- ReNiSn intermetallic (space group F-43m, no. 216): PBEsol+DMFT largest lasting moment of a d shell in the paramagnet 0.123 μB, largest instantaneous moment of a d shell 1.026 μB, mass enhancement of the quasiparticles 1.083
- barium manganese oxide BaMn3O4 (space group Cmmm, no. 65): PBEsol volume 15 Å³/atom
- Co5Ni4 intermetallic (space group I4/mmm, no. 139), +1.5% [001]/[110] shear strain: BEEF-vdW density of states within about 0.2 eV of the Fermi level 1.004 states/eV per atom, spin polarisation near the Fermi level -71.25 %, largest spin moment on one atom 1.660 μB
- Cd4Zn4Se7Te (space group P3m1): BEEF-vdW calculated band gap 0.0 eV
- CaBi2TiO6 (space group R3), at 4 GPa: HSE06+BSE binding energy of the lowest direct exciton 0.476 eV, energy of the lowest bright exciton 3.772 eV, refractive index at 589 nm with excitons 2.642
- Ni3Zn2Sn intermetallic (space group P-3m1, no. 164), +1.2% [11-20]/[0001] shear strain: r²SCAN density of states within about 0.2 eV of the Fermi level 0.483 states/eV per atom, energy relative to the unstrained cell 0.243 meV/atom, shear stress 0.465 GPa
- sodium copper iodide Na4CuI5 (space group R-3m, no. 166): r²SCAN hole mass (harmonic mean over directions) 1.615 m_e
- lithium rhodium selenide LiRhSe2 (space group R-3m, no. 166): r²SCAN volume 18 Å³/atom
- lithium actinium arsenide Li3AcAs2 (space group P-3m1, no. 164): SevenNet-l3i5 (machine-learned potential) (remark: without LO-TO splitting) highest zone-center phonon 316 cm-1
- Pb4Zn3Se7 (space group R3m): PBEsol lattice constant a 4.031 Å, lattice constant c 70.82 Å, density 7.885 g/cm³, mean distance to the nearest neighbour 2.826 Å, shortest distance from Pb to its first shell of neighbours 2.988 Å, longest distance from Pb to its first shell of neighbours 3.037 Å
- C10H6Te2 (space group P-1, no. 2): DD-r2SCANH calculated smallest direct gap 3.577 eV
- Gd2PdAl4Si2 (space group I4/mmm): PBEsol+SOC magnetic moment 1.5 μB/atom
- Sr2Li2STeF2 (space group P4mm, no. 99): GLLB-SC calculated smallest direct gap 4.554 eV
- Ta3Pd2 intermetallic (space group I4/mmm, no. 139), +3% equibiaxial strain in (100), other strain components zero: EAM (force field) energy relative to the unstrained cell 32.31 meV/atom, mean in-plane stress, positive in tension 9.431 GPa
- ordered Hf0.5Ti1.5N (space group P4mm, no. 99), ε_[001] = +0.75%, uniaxial: PBEsol density of states within about 0.2 eV of the Fermi level 0.488 states/eV per atom, energy relative to the unstrained cell 0.535 meV/atom, uniaxial stress, positive in tension 1.722 GPa
- 6H-SiC (space group P6_3mc, no. 186): optB88-vdW hole mass (harmonic mean over directions) 0.647 m_e [experimental value: hole mass = 1 m_e (6H, single overall value)]
- tantalum tungsten arsenide Ta3WAs4 (space group Cm, no. 8): LDA density of states within about 0.4 eV of the Fermi level 0.413 states/eV per atom
- Au3Cu7 intermetallic (space group C2/m, no. 12): PET-OMAD-S (machine-learned potential) (remark: without LO-TO splitting) highest zone-center phonon 216 cm-1
- Ni5Cu7 (space group Cmmm): BEEF-vdW magnetic moment 0.1 μB/atom
- Ni7Co intermetallic (space group R-3m, no. 166): HISS (remark: doubtful: the cell isn't fully relaxed) calculated band gap 0.0 eV
- Ni3Pt2Ga intermetallic (space group Cmmm, no. 65): HLE17 density of states within about 0.2 eV of the Fermi level 1.048 states/eV per atom
- nickel molybdenum fluoride NiMoF6 (space group R-3, no. 148), ε_[0001] = +2.4%, uniaxial: HSE06 lattice constant a 5.146 Å, lattice constant c 14.23 Å, density 4.101 g/cm³, mean distance to the nearest neighbour 1.960 Å, shortest distance from Mo to its first shell of neighbours 1.952 Å, longest distance from Mo to its first shell of neighbours 1.952 Å
- Cs3Au2I (space group P4/mmm): PBEsol lowest optical phonon at the zone centre (negative if imaginary) 28.38 cm⁻¹, mean electronic relative permittivity 4.812, long-wavelength refractive index (mean over directions) 2.194, birefringence (extraordinary less ordinary index) 0.000
- sodium uranium fluoride Na2UF8 (space group I4/mmm, no. 139), +1.2% isotropic strain within the (001) plane: HSE06 calculated band gap 4.9 eV
- Ti4O5 (space group I4/m), +1% uniaxial strain along [001]: PBEsol volume 10 Å³/atom
- Sn4C2AsSe (space group P-6m2, no. 187): r²SCAN density 7.204 g/cm³, mean distance to the nearest neighbour 2.566 Å, lattice constant a 3.674 Å, lattice constant c 12.88 Å, mean distance from the Sn site to its 3 nearest neighbours 2.490 Å
- VCrO2 (space group R-3m): RPA@r2SCAN (remark: not the ground state; doubtful: it includes the strain energy of another functional's geometry) formation energy -1.7 eV/atom
- potassium bismuth selenide KBiSe2 (space group P4/mbm, no. 127): PBEsol lowest optical phonon at the zone centre (negative if imaginary) -63.28 cm⁻¹
- ScAl3N4 (space group R3m), -0.75% biaxial strain in the (11-20) plane: PBEsol hole mass (harmonic mean over directions) 1.063 m_e, energy relative to the unstrained cell 1.591 meV/atom, mean in-plane stress, positive in tension -2.848 GPa
- YTaN2O (space group Fmmm, no. 69): HSE06 calculated band gap 1.7 eV [experimental value: YTaN2O (alloy, Pnma): band gap = 2.1 eV (diffuse reflectance)]
- Nb2Pt intermetallic (space group P4/nmm, no. 129): SevenNet-l3i5 (machine-learned potential) lowest optical phonon at the zone centre (negative if imaginary) 63.96 cm⁻¹
- iridium germanide IrGe4 (space group P3_121, no. 152), ε_[11-20] = +2%, uniaxial: HSE06 calculated band gap 0.0 eV